First-principles data

Calculations on monoclinic Ba2N2F (space group C2/c) with r²SCAN yield an electronic density of states near the Fermi level (within about 0.2 eV) of 0.369 states/eV per atom.
With OFR2, we obtain for CoGe2 (space group Cmce) an electronic density of states near the Fermi level (within about 0.4 eV) of 0.432 states/eV per atom.
Calculations on tetragonal MgV2Rh3 (space group P4/mmm) with HISS (remark: without LO-TO splitting) yield a highest optical phonon frequency at Γ of 327 cm-1.
With HISS, we obtain for ε-Ag3Sn (space group Pmmn) (+1.5% uniaxial strain along [010], other dimensions held) an electronic density of states near the Fermi level (within about 0.2 eV) of 0.204 states/eV per atom, a total energy per atom referenced to zero strain of 1.557 meV atom⁻¹ and a uniaxial stress (+ tensile, − compressive) of 1.753 GPa.
Calculations on monoclinic MgHfO3 (space group C2/m) with PBE0+SOC yield a calculated E_g^dir of 5.573 eV.
Calculations on cubic Cs2VMnF6 (space group Fm-3m) with PBEsol yield an isotropic Poisson ratio (VRH) of 0.314, an aggregate compressional wave velocity V_P of 4.702 km s⁻¹, an isotropic aggregate V_S of 2.449 km s⁻¹ and a Debye temperature from elastic constants of 327.0 K.
Calculations on orthorhombic La2Cu2Al5Ga (space group Amm2) with HSE06 yield an electronic density of states near the Fermi level (within about 0.4 eV) of 0.246 states/eV per atom, a Voigt–Reuss–Hill shear modulus of 60.07 GPa, a modulus of elasticity (Hill average) of 145.6 GPa, a maximum phonon frequency at Γ (simulation cell) of 331.4 cm-1, an energy relative to the composition-weighted average of LaCuGa3 and LaCuAl3 in their I4mm forms of -18.49 meV atom⁻¹ and an isotropic Poisson ratio (VRH) of 0.212.
Calculations on monoclinic Hf2Nb2PdIn (space group Pm) with PBEsol (remark: doubtful: the cell and its end members may not have kept one structure) yield an energy relative to the composition-weighted average of Nb4PdIn and Hf4PdIn in their Cmmm forms of 50.31 meV atom⁻¹.
Experimentally, ZrGeO4 (I41/a) at ambient pressure has a volume of 10.41 Å³/atom (diffraction). Calculations on ZrGeO4 (space group Cmmm) (at 4 GPa) with vdW-DF-cx yield an average volume per atom of 11.2 Å³/atom.
Calculations on SrCaSc2As2O2 (space group Pm) with N12 yield a calculated VBM–CBM gap of 0.00 eV.
With WC, we obtain for AlB2-type MgB2 (space group P6/mmm) (+3% shear strain between [1-100] and [11-20]) a lowest Γ-point phonon frequency excluding acoustic modes (imaginary reported as negative) of 339.3 cm-1.
With DSH, we obtain for triclinic Al4TeSeS2Br4 (space group P1) a calculated VBM–CBM gap of 5.14 eV.